According to DFT-HSE06, the (100) Cl4 Cu2 K1 Tl1 surface (I222) (11.0-Å-thick slab) has an electron affinity of 3.08 eV. According to DFT-HSE06, W4SeS2Te5 (Cm) (remark: doubtful: it includes the strain energy of another functional's geometry) has an energy of mixing from W4Se3Te5 and W4S3Te5 in the Cm structure of 0.721 meV/atom. According to DFT-HSE06, platinum incorporated on the iridium sublattice (Pt(Ir)) in Al3 Co1 Ir1 Rh1 (P4mm) (1 out of 4) has a density of states within about 0.4 eV of the Fermi level of 0.164 states/eV per atom, a spin polarisation near the Fermi level of 27.02 %, a net spin moment of the cell of 3.816 μB and a largest spin moment on one atom of 1.363 μB. According to DFT-r2SCAN, Al2 Ni1 O8 Pt1 (Pmmm) has a density of 6.388 g/cm³, a mean distance to the nearest neighbour of 1.874 Å, a lattice constant a of 2.932 Å, a lattice constant b of 6.202 Å, a lattice constant c of 6.228 Å and a mean distance from Pt to its 6 nearest neighbours of 1.937 Å. According to DFT-HSE06, Rh4Pt (I4/m) has a density of states within about 0.2 eV of the Fermi level of 0.959 states/eV per atom. At the DFT-PBEsol level, a neutral vacant aluminum site (Va(Al)) in Al1 In1 N4 Y2 (Pm) (32 atoms per supercell) shows a net spin moment of the cell of 3 μB and a largest spin moment on one atom of 0.504 μB. At the DFT-PBEsol level, a neutral vacant magnesium site (Va(Mg)) (site 2 of 5) in Ag1 In1 Mg14 (P4/mmm) (32-atom simulation cell, with respect to the elemental phases) shows a formation energy of 0.93 eV. At the DFT-r2SCAN level, Ge1 Sb2 Ti5 (I4/mcm) shows a formation energy of -0.67 eV/atom. At the PET-OMat-S (machine-learned potential) level, the (010) As1 Pr1 Te1 surface (Pnma) (4.1-Å-thick slab) shows a surface energy of 0.68 J/m2. At the r²SCAN-L level, neutral copper in an interstitial position (Cu(i)) in O1 S1 Y1 (Cmce) (36 atoms per supercell) (remark: doubtful) shows a net spin moment of the cell of 0.333 μB and a largest spin moment on one atom of 0.089 μB. At the DFT-HSE06 level, the (110) Nb1 Ru2 Ti1 surface (P4/mmm) (8.6-Å-thick slab) shows a calculated band gap of 0.00 eV. According to HSEsol, the (100) surface of NaLiSeO4 (I-4) (10.5 Å film) has an electron affinity of 2.84 eV. According to vdW-DF3-opt2, BaSrGa4Te8 (C222) has a formation energy of -0.75 eV/atom. According to BEEF-vdW, neutral yttrium on the platinum site (Y(Pt)) (5-fold site) in Cu1 Ge4 Pt3 Y2 (P-4m2) (30-atom simulation cell, with respect to the elemental phases) (remark: doubtful: it includes the strain energy of another functional's geometry) has a formation energy of 2.79 eV. According to DFT-r2SCAN, the (10-10) Ba1 O8 Ti1 V2 surface (P-3m1) (14.3-Å-thick slab) has a surface energy of 1.22 J/m2. According to DFT-HSE06, neutral selenium on the tellurium site (Se(Te)) in a sheet of Bi1 Cu1 Se1 Te1 (32 atoms per supercell) has an ionization potential of 5.38 eV. According to PET-MAD-S 1.6 (machine-learned potential), Bi substituting for Sn in D019 Ti3Sn (P63/mmc) (1 in 6) has a substitution energy of 0.60 eV. At the rev-vdW-DF2 level, ZrMo2O8 (P-3m1) shows a calculated widest gap near the Fermi level of 3.194 eV and a calculated gap between filled and empty levels of 3.194 eV. At the DFT-HSE06 level, Be1 Cs4 P2 (R-3m) shows a formation energy of -0.40 eV/atom. According to DFT-HSE06, Ag1 Sn4 (P4/nbm) has a calculated band gap of 0.00 eV. According to LAK, a neutral germanium interstitial (Ge(i)) in Ge3 Hf3 Ti2 (P63/mcm) (32-atom simulation cell, with respect to the elemental phases) (remark: doubtful: it includes the strain energy of another functional's geometry) has a formation energy of 1.28 eV. According to DFT-r2SCAN, the (001) Ga1 Mg1 Sc1 surface (Pnma) (16.6-Å-thick slab) has a work function of 3.96 eV. According to GW (G₀W₀@PBEsol), the (010) Be2 Mg1 S3 surface (Cc) (16.4-Å-thick slab) has a calculated smallest direct gap of 4.762 eV. According to SCAN+rVV10, HoPd2Si2 (I4/mmm) has a volume of 16.5 Å³/atom. Experiment gives it a volume of 17.34 Å³/atom (diffraction). At the optPBE-vdW level, 4H-NbSe2 (P-6m2) shows a density of states within about 0.4 eV of the Fermi level of 0.751 states/eV per atom. According to DFT-HSE06, the (110) surface of V3Ru2 (P4/mmm) (8.4 Å film) has a density of states within about 0.2 eV of the Fermi level of 0.686 states/eV per atom. According to HISS, the (100) Ag2 K1 P1 Se4 surface (I-42m) (13.7-Å-thick slab) has a calculated smallest direct gap of 2.238 eV. According to DFT-PBEsol, a rubidium atom occupying a potassium lattice site in cubic K2ScRuO6 (Fm-3m, no. 225) (1-in-8 replacement) has a density of states within about 0.4 eV of the Fermi level of 0.393 states/eV per atom. According to PBEsol+SOC, the (100) Co1 Ni2 Pt3 surface (C2/m) (19.4-Å-thick slab) has a calculated band gap of 0.00 eV. According to DFT-r2SCAN, nickel incorporated on the silicon sublattice (Ni(Si)) (site 2 of 3) in β′-Mg9Si5 (1 out of 10) has a lattice constant a of 7.107 Å, a lattice constant c of 12.26 Å, a mean distance from the doped site to its 7 nearest neighbours of 2.630 Å and a change in volume per atom of -1.211 %. According to rVV10, a nanosheet of Br6 Ge1 Mn2 (C2/m) (2-layer slab) has an electron affinity of 4.57 eV. At the BEEF-vdW level, lanthanum incorporated on the barium sublattice (La(Ba)) in Ba1 Zn5 (Cmcm) (1 out of 4) shows a substitution energy of -0.18 eV.